How well do first-principles methods describe wurtzite GaAs?

Lattice constant a. Calculations give 3.955 Å with LDA, 4.053 Å with PBE, 4.005 Å with HSE06, 3.994 Å with r²SCAN and 3.991 Å with PBEsol. Experiment gives 3.989 Å (powder).

Lattice constant c. Calculations give 6.587 Å with r²SCAN, 6.599 Å with HSE06, 6.523 Å with LDA, 6.679 Å with PBE and 6.58 Å with PBEsol. Experiment gives 6.564 Å (powder).